First-principles data

Calculations on SrIrO3 (Cmcm) with LAK yield a net moment of 0.20 μB per atom.

With PBE, we obtain for a Hf2ZrC3(10-10) slab (P-3m1, trigonal) (8.6 Å thick) a density of states within about 0.2 eV of the Fermi level of 0.645 states/eV per atom.

Calculations on SnSTe (P3m1) with PBE+D2 yield a density of states within about 0.4 eV of the Fermi level of 0.326 states/eV per atom.

With LDA, we obtain for a sheet of γ-GaSe (R3m) (3 layers) a calculated band gap of 1.26 eV. In the lab, GaSe (R3m) shows a band gap of 2.3 eV (film, doped, 3 layers, 77 K, Scanning tunnelling spectroscopy).

Calculations on the I_Te defect (site 1 of 4) in orthorhombic WTe2 (6.25% I doping) with PBE yield a density of states within about 0.4 eV of the Fermi level of 0.279 states/eV per atom.

Calculations on a BiSeI(010) slab (Pnma, orthorhombic) (4.2 Å thick) with PBEsol yield an electron affinity of 4.22 eV. When BiSeI (Pnma) is measured, the electron affinity is 4.1 eV (film, UPS ionisation energy minus the measured optical gap).

Calculations on the (010) surface of Ge2SiN4 (P21/m) (7.6 Å film) with HSE06@PBE yield a calculated smallest direct gap of 2.110 eV.

With PBE+D3(BJ), we obtain for the I_Te defect in InNbSe2Te2 (P2/m, monoclinic) (25% I doping) a density of states within about 0.4 eV of the Fermi level of 0.448 states/eV per atom.

Calculations on CoNi3Si2 (P21/m) with MACE-MPA-0 (machine-learned potential) yield an energy of formation of -0.52 eV per atom.

With PBEsol, we obtain for an orthorhombic CuS(001) slab (Cmcm, orthorhombic) (5.5 Å thick) a work function of 4.83 eV.

Calculations on a MnP-type IrSi(001) slab (9.4 Å thick) with LDA (remark: doubtful: it includes the strain energy of another functional's geometry) yield a surface energy of 2.79 J/m².

Calculations on WSiC2 (P3m1, trigonal) with r2SCAN yield a density of states within about 0.4 eV of the Fermi level of 0.336 states/eV per atom.

With PBE, we obtain for Li4Mn3FeAs4O16 (Pm) (remark: not the ground state) a volume of 11.9 Å³ per atom.

With GLLB-SC, we obtain for Ge3SnSi2N8 (Pm, monoclinic) (remark: doubtful) a hole mass (harmonic mean over directions) of 1.896 m_e.

With PBEsol, we obtain for the P_S defect (next to 1 Nb and 2 W) in a sheet of NbWS4 (12.5% P doping) (remark: doubtful) a work function of 5.88 eV.

Calculations on an InSb-I(110) slab (14.1 Å thick) with HSE06 yield an ionization potential of 4.89 eV. Experiment gives it an ionisation energy of 4.77 eV (single crystal, (110) face, 300 K, p-type, 5e14 cm-3, photoelectric emission).

With PBEsol, we obtain for the (11-20) surface of CdSnSeTe (R3m) (4.3 Å film) an electron affinity of 3.67 eV.

With GFN1-xTB (tight binding), we obtain for In4AsP2N (P-42m, tetragonal) a longitudinal speed of sound in a polycrystal of 4.152 km/s, a transverse speed of sound in a polycrystal of 1.942 km/s and an elastic Debye temperature of 224.8 K.

Calculations on a (111) surface slab of SrF2 (≈10 Å thick, F → Cl substitution at the outermost F sites) with PBE+D3(BJ) yield a calculated band gap of 5.38 eV.

Calculations on the (111) surface of Al3Ag (Pm-3m) (4.7 Å film) with PET-MAD-S 1.6 (machine-learned potential) yield a surface energy of 0.80 J/m².

With PBEsol, we obtain for the neutral v_Hf defect (site 1 of 2) in Hf3ZrO8 (P2/m, monoclinic) (24-atom supercell, referenced to the pure elements) a defect formation energy of 17.68 eV.

With HSE06@PBE, we obtain for the Mo_W defect (next to 6 S) in WSeS (P3m1, trigonal) (on 1 of 12 sublattice sites) a calculated widest gap near the Fermi level of 1.229 eV and a calculated gap between filled and empty levels of 1.229 eV. In the lab, WSeS (R3m) shows an optical gap of 1.84 eV (film, 1 layer, photoluminescence band centre).

Calculations on a 2D sheet of alpha-SnO (2-layer-thick film) with r2SCAN+D3(BJ) yield an electron affinity of 3.45 eV. In the lab, SnO (P4/nmm) shows an electron affinity of 3.8 eV (printed film about 4 nm thick, UPS).

Calculations on a Cs2PdC2(11-20) slab (P-3m1, trigonal) (8.6 Å thick) with HSE06 yield a calculated smallest direct gap of 1.933 eV.